Calculated properties

Task: estimate the r²SCAN result for Ac3Pt8In (space group R3m).
Answer: volume per atom 21 Å³/atom

Task: estimate the optB86b-vdW result for Pb2La4I3 (space group P-3m1).
Answer: volume per atom 38 Å³/atom

Q: What does r²SCAN give for Sr8Cr7MoO32 (space group P1)?
A: The volume per atom is 14 Å³/atom.

Q: What does r²SCAN give for Ca5Si2 (space group C2/c) (no spin)?
A: The volume per atom is 31 Å³/atom.

Task: estimate the r²SCAN result for Y2AsSe (space group P4/mmm).
Answer: volume per atom 24 Å³/atom

As measured, ThTi2O6 (C2/c) has a volume of 12.11 Å³/atom (diffraction).
Task: estimate the r²SCAN result for ThTi2O6 (space group C2/c).
Answer: volume per atom 12 Å³/atom

Q: What does r²SCAN give for TbAgPb (space group P6_3mc)?
A: The volume per atom is 25 Å³/atom.

Experimentally, HoSb (Fm-3m) has a volume of 28.79 Å³/atom (diffraction).
Task: estimate the r2SCAN+rVV10 result for HoSb (space group Fm-3m) (no spin).
Answer: volume per atom 29 Å³/atom

Q: What does r²SCAN give for LiSrBi (space group Pnma)?
A: The volume per atom is 29 Å³/atom.

Q: What does r2SCAN+D4 give for Mo7CS16 (space group Cm)?
A: The volume per atom is 18 Å³/atom.

Q: What does r2SCAN+rVV10 give for Li3Hg3Sn (space group R3m)?
A: The volume per atom is 19 Å³/atom.

Q: What does r²SCAN give for Mg2InTaO6 (space group R3)?
A: The volume per atom is 11 Å³/atom.

Q: What does r²SCAN give for SrLaCuS3 (space group Pnma)?
A: The volume per atom is 22 Å³/atom.

Task: estimate the r²SCAN result for yttrium pentaphosphide (YP5) (space group P2_1/m).
Answer: volume per atom 20 Å³/atom

Q: What does r2SCAN+rVV10 give for CdGe3Te4 (space group Pm)?
A: The volume per atom is 27 Å³/atom.

Task: estimate the r²SCAN result for Zr3Mn4Si4 (space group Immm).
Answer: volume per atom 16 Å³/atom

Measurements on YSb (Fm-3m) find a volume of 29.28 Å³/atom (diffraction).
Task: estimate the r2SCAN+rVV10 result for NaCl-type yttrium antimonide.
Answer: volume per atom 30 Å³/atom

Measurements on Ba2ZrO4 (I4/mmm) find a volume of 17.16 Å³/atom (diffraction).
Task: estimate the HSE06 result for Ruddlesden-Popper Ba2ZrO4.
Answer: volume per atom 17 Å³/atom

As measured, KPt2S3 (R-3m) has a volume of 22.63 Å³/atom (diffraction).
Task: estimate the r2SCAN+rVV10 result for KPt2S3 (space group R-3m).
Answer: volume per atom 22 Å³/atom

Q: What does r²SCAN give for Nd5Pt2Bi (space group I4/mcm)?
A: The volume per atom is 29 Å³/atom.

Q: What does HSE06 give for silver zinc tin sulfide (Ag2ZnSnS4) (space group Pc)?
A: The volume per atom is 23 Å³/atom.

Q: What does HSE06 give for BaHf4N6 (space group Cmcm)?
A: The volume per atom is 14 Å³/atom.

Q: What does rev-vdW-DF2 give for SbTe2 (space group C2/m)?
A: The volume per atom is 34 Å³/atom.

Task: estimate the HSE06 result for Sm2MnRhO6 (space group P-1).
Answer: volume per atom 12 Å³/atom

Q: What does r²SCAN give for Sn5Ta3O12F (space group P6_3/m)?
A: The volume per atom is 17 Å³/atom.

Task: estimate the r²SCAN result for MnFe3Ga2 (space group Cmmm).
Answer: volume per atom 13 Å³/atom

Q: What does HSEsol give for Cs7BaHg4Ge4Te16 (space group C2)?
A: The volume per atom is 36 Å³/atom.

Q: What does r²SCAN give for Na3CaMnN3 (space group C2/m)?
A: The volume per atom is 17 Å³/atom.

Q: What does r2SCAN+rVV10 give for Li4Sr3La5O12 (space group Pm)?
A: The volume per atom is 14 Å³/atom.

Q: What does r2SCAN+rVV10 give for Ra5V3O12F (space group P6_3/m)?
A: The volume per atom is 19 Å³/atom.

Measurements on Cu(NH3)2(C2N3)2 (P21/c) find a volume of 11.93 Å³/atom (298 K, diffraction).
Task: estimate the r2SCAN+rVV10 result for Cu(NH3)2(C2N3)2 (space group P2_1/c).
Answer: volume per atom 11 Å³/atom

Q: What does HSE06 give for K4TeO5 (space group P42/mnm)?
A: The volume per atom is 18 Å³/atom.